Calculations on the (10-10) face of CsMgCl3 (cesium magnesium chloride) (P6_3/mmc, hexagonal) (6.2 Å film) with PBE0@PBE yield an ionization energy of 7.6 eV.

Calculations on WCu5 (P6322) with r²SCAN yield an average DOS within approximately ±0.4 eV of the Fermi level of 0.612 states/eV per atom.

With Stillinger-Weber (force field), we obtain for Cd8S4Te3Se (P3m1, trigonal) a θ_D from elastic constants of 248.6 K.

With PBE+rVV10L, we obtain for NiRu3Si8 (Pm-3m, cubic) an average DOS within approximately ±0.4 eV of the Fermi level of 0.461 states/eV per atom.

With DFT-LDA, we obtain for an ordered Cd0.5Zn0.5Te(11-20) slab (P3m1, trigonal) (4.4 Å film) an EA of 3.1 eV.

With DFT-LDA, we obtain for a NaTl-type LiZn(111) slab (Fd-3m, cubic) (7.0 Å film) (remark: doubtful: it includes the strain energy of another functional's geometry) an E_surf of 0.9 J/m^2.

With optB88-vdW, we obtain for a neutral Si-on-Ge antisite defect (site 1 of 3) in ordered Ge0.75Si0.25 (P-1, triclinic) (32-atom cell, Ge-rich) (remark: doubtful: it includes the strain energy of another functional's geometry) a defect formation energy of -0.3 eV.

With HSE06@PBE, we obtain for a free-standing 2D crystal of ordered GeS0.5Se0.5 (P2_1/m, monoclinic) (2 layers) a calculated energy band gap of 1.6 eV. As measured, bulk GeS0.5Se0.5 (alloy, Pnma) has a band gap of 1.28 eV (optical absorption).

With MS2, we obtain for an In3PAsSb(11-20) slab (P3m1, trigonal) (6.5 Å film) an ionization energy of 5.0 eV.

Calculations on a substitutional C impurity at the N site in Ga2NAs (R3m, rhombohedral) (1 in 7) with GGA-PBEsol yield an average DOS within approximately ±0.4 eV of the Fermi level of 0.130 states/eV per atom.

With PBE+D3(BJ), we obtain for an ordered Mg0.5Zn0.5Se(11-20) slab (P3m1, trigonal) (4.1 Å film) an EA of 3.2 eV.

Calculations on a TiMoSi2(100) slab (Pmn2_1, orthorhombic) (7.9 Å film) with GGA-PBE yield a vacuum work function of 4.3 eV.

With r²SCAN+D3(BJ), we obtain for InGa5Te6 (Cm) an average spacing between adjacent layers of 8.549 Å.

With DFT-LDA, we obtain for a free-standing 2D crystal of Sn2GeSe6 (R-3, rhombohedral) (1 layer) (remark: doubtful: it includes the strain energy of another functional's geometry) a ΔH_f of -0.2 eV atom⁻¹.

Calculations on PtPdTe4 (P2_1/c, monoclinic) with PET-MAD-S 1.6+D3(BJ) (machine-learned potential) yield a lowest Γ-point phonon frequency excluding acoustic modes (imaginary reported as negative) of 38.99 cm⁻¹.

Calculations on an Al2Cd(100) slab (I4/mmm, tetragonal) (10.6 Å film) with PW91 (remark: doubtful: it includes the strain energy of another functional's geometry) yield an E_surf of 0.6 J/m^2.

Calculations on a neutral H interstitial in 2H-tantalum disulfide (24-atom cell, Ta-rich) with rev-vdW-DF2 yield a defect formation energy of -0.5 eV.

With GGA-PBE, we obtain for a substitutional Au impurity at the Pd site in δ-Pd2Al3 (1 in 12) a unit cell dimension a of 4.247 Å, a unit-cell parameter c of 5.238 Å, a mean dopant-site bond length (CN = 11) of 2.767 Å and a relative change in mean atomic volume of 0.711 %.

Calculations on an orthorhombic lanthanum titanium trioxide(001) slab (Pnma, orthorhombic) (11.0 Å film) with GGA-PBEsol yield a vacuum work function of 2.7 eV.

Calculations on a sheet of PbCdI4 (P2/m) (1 layer) with MS2 yield an EA of 3.7 eV.

Calculations on Zr2W2C3 (R3m, rhombohedral) with DFT-LDA yield an average DOS within approximately ±0.4 eV of the Fermi level of 0.391 states/eV per atom.

With GGA-PBE, we obtain for a CoNiSi4(11-20) slab (R-3m, rhombohedral) (7.5 Å film) an average DOS within approximately ±0.2 eV of the Fermi level of 0.384 states/eV per atom.

With SevenNet-0 (machine-learned potential), we obtain for a chalcopyrite copper aluminum ditelluride(110) slab (4.3 Å film) an E_surf of 0.2 J/m^2.

Calculations on a neutral C vacancy in ZrHfCN (R3m) (28-atom cell) with GGA-PBE yield an average DOS within approximately ±0.4 eV of the Fermi level of 0.266 states/eV per atom.